Calculated properties

With HSE06@PBE, we obtain for orthorhombic GeMgN2 (Pna2_1) (+3% biaxial strain in the (100) plane) a computed direct gap Eg,dir of 3.873 eV. In experiments on GeMgN2 (Pna21), the band gap is 4.28 eV (film, optical transmittance). Calculations on O9Pb3Ti2Zr (Pm) (+0.75% biaxial strain in the (001) plane) with r²SCAN yield a computed direct gap Eg,dir of 2.581 eV. With GGA-PBEsol, we obtain for CaLi2O4Si (P3_121) (+2.4% uniaxial strain along [0001], other dimensions held) a computed direct gap Eg,dir of 4.916 eV. Calculations on Ge3N8Si2Sn (Pm) (+6.75% shear strain between [001] and [010]) with HSE yield a computed direct gap Eg,dir of 3.697 eV. With PW91, we obtain for Al2BaHfO6 (P4/mmm) a computed direct gap Eg,dir of 2.488 eV. With PBE0, we obtain for α-Bi2SeO5 (Aem2) (remark: doubtful: the step to a band edge, which was taken from another method's bands, may not hold here) a computed direct gap Eg,dir of 4.713 eV. Calculations on Y2In3N5 (R-3m) with GGA-PBE yield a computed direct gap Eg,dir of 1.354 eV. Calculations on LaYScAlO6 (R3) (+2.4% biaxial strain in the (10-10) plane) with SCAN yield a computed direct gap Eg,dir of 5.108 eV.